Computed values

crystal, case, method, computed lowest direct bandgap [eV], expt.
anatase hafnium(IV) oxide, -0.5% (001) biaxial strain, GGA-PBEsol, 4.702, "unstrained HfO2 (monoclinic, P21/c): smallest direct gap 5.61 eV (powder, 300 K, diffuse reflectance)"